Simulation summary

Within r²SCAN+D3(BJ), a nitrogen-for-selenium substitution (site 4 of 4) in Hf₂ZrS₂Se₄ (space group No. 8) (on 1 of 12 sublattice sites) is found to have a unit-cell parameter a of 13.66 Å, a b-axis length of 3.693 Å, a c-axis length of 8.793 Å, a mean distance between the dopant and its 3 nearest neighbours of 2.046 Å and a relative change in volume per atom of -2.304 %.

Si3C2Ge (space group P3m1) was studied in GFN1-xTB (tight binding), where its average DOS within approximately ±0.4 eV of the Fermi level equals 0.123 states/eV per atom.

Within HSE06, α-sodium disulfide (101̄0) (slab thickness = 4.4 Å) is found to have an electron affinity χ of 1.9 eV.

Within PBEsol, PtNiCuAl2 (space group P3m1) is found to have an average DOS within approximately ±0.2 eV of the Fermi level of 0.439 states/eV per atom.

Experiment gives SiO2 (amorphous) an ionisation energy of 9.4 eV. Within LDA, rutile-type silica (100) (slab thickness = 12.6 Å) is found to have a valence band maximum below the vacuum level of 8.8 eV.

Within WC, the (0001) surface of hcp Ru (space group P63/mmc) (17.0 Å film) is found to have an average DOS within approximately ±0.2 eV of the Fermi level of 0.960 states/eV per atom.

Within PET-OMat-S (machine-learned potential), Cl substituting for Se in NbSSe (space group P-6m2) (1 in 8) (remark: doubtful: it includes the strain energy of another functional's geometry) is found to have a substitution energy of -1.1 eV.

Within vdW-DF, AlZr (112̄0) (space group No. 187) (slab thickness = 7.7 Å) is found to have an average DOS within approximately ±0.2 eV of the Fermi level of 0.788 states/eV per atom.

Cd₂HgZn₂Se₃S₂ (space group No. 8) was studied in PBEsol, where its me* equals 0.07 m0.

Within PBEsol, ordered CsBr₀.₅Cl₀.₅ (space group No. 123) is found to have a V/N of 36 A^3/atom.

Within HSE06, an aluminum-for-yttrium substitution in Y₂ScGaN₄ (space group No. 166) (on 1 of 8 sublattice sites) is found to have a calculated largest Eg near the Fermi energy of 1.829 eV and a calculated gap between the highest occupied and lowest unoccupied levels of 1.829 eV.

In experiments on W (Im-3m), the mean surface energy is 2.9 J/m². Within r2SCAN, bcc tungsten (110) (slab thickness = 11.2 Å) (remark: doubtful: it includes the strain energy of another functional's geometry) is found to have a surface energy σ of 3.6 J/m^2.

Li₂SbNbO₆ (010) (space group No. 38) (slab thickness = 10.0 Å) was studied in PW91, where its valence band maximum below the vacuum level equals 7.5 eV.

An atomically thin sheet of SnGeSSe (space group No. 26) (N = 2 layers) was studied in rev-vdW-DF2 (remark: doubtful), where its valence band maximum below the vacuum level equals 5.0 eV.

Re₂N (space group No. 194) was studied in PBEsol, where its average DOS within approximately ±0.4 eV of the Fermi level equals 0.388 states/eV per atom.

Within SevenNet-0 (machine-learned potential), Hg substituting for In in Sc6CdIn (space group P-6m2) (1 in 6) is found to have a substitution energy of 0.3 eV.

TiVGe₂Si₂ (100) (space group No. 5) (slab thickness = 4.2 Å) was studied in PBEsol, where its average DOS within approximately ±0.2 eV of the Fermi level equals 0.594 states/eV per atom.

Within r2SCAN, TaNbVN3 (space group R3) is found to have a unit-cell parameter a of 5.005 Å and a c-axis length of 8.419 Å.

NiRu₃Si₈ (space group No. 221) was studied in PET-OMat-S (machine-learned potential), where its polycrystalline transverse sound velocity equals 3.046 km s⁻¹ and its θD from the mean sound velocity equals 415.4 K.

Within r2SCAN, Hf₂Ti₂AuZn (space group No. 8) (remark: doubtful: it includes the strain energy of another functional's geometry) is found to have a formation energy from the elements of -0.3 eV/atom.

Within WC, the (11-20) surface of CuPt-ordered Ga2AsSb (space group R3m) (10.6 Å film) is found to have an electron affinity χ of 4.2 eV.

AgCuSn (space group No. 139) was studied in r2SCAN, where its formation energy from the elements equals 0.1 eV/atom.

When GaAlO3 (alloy, R-3c) is measured, the band gap is 6.45 eV (film, XPS energy-loss onset). The (100) surface of beta-GaAlO3 (space group C2/m) (11.8 Å film) was studied in HSE06@PBE, where its calculated smallest valence-to-conduction band gap at the same k-point equals 4.739 eV.

Within PET-OMat-S (machine-learned potential), ordered Si₀.₅Sn₀.₃₇₅Ge₀.₁₂₅ (space group No. 215) is found to have a formation energy from the elements of 0.1 eV/atom.

Within r2SCAN, NaCl-type barium selenide (001) (slab thickness = 10.0 Å) is found to have a surface energy σ of 0.3 J/m^2.

Within HSE06, ordered Sn₀.₅Si₀.₂₅Ge₀.₂₅ (110) (space group No. 44) (12.4 Å slab, dangling bonds saturated with H) is found to have an electron affinity χ of 3.8 eV.

Within PBEsol, Sn2SiGe3N8 (space group Pm) is found to have a me* of 0.24 m0.

Experimentally, bulk BN (phase not stated) has a band gap of 6.4 eV (300 K, indirect). w-boron nitride (112̄0) (space group No. 186) (slab thickness = 10.2 Å) was studied in HSEsol, where its calculated bandgap equals 5.4 eV.

Experiment gives BiTe (P-3m1) a = 6.47 Å (298 K). tsumoite (bismuth monotelluride) was studied in PBE+D3(BJ), where its unit-cell parameter a equals 4.425 Å and its c-axis length equals 23.80 Å.

A neutral germanium vacancy defect (site 6 of 12) in SnPbSi₁₀Ge₁₂ (space group No. 1) (24-atom cell, μi = μi(pure element)) was studied in MACE-MPA-0 (machine-learned potential), where its formation enthalpy equals 1.6 eV.

K₃NbSe₄ (space group No. 161) was studied in r2SCAN, where its formation energy from the elements equals -1.3 eV/atom.

Within RPBE, a neutral carbon vacancy defect in WTiCAl (space group No. 160) (simulation box of 28 atoms) is found to have an average DOS within approximately ±0.4 eV of the Fermi level of 0.630 states/eV per atom.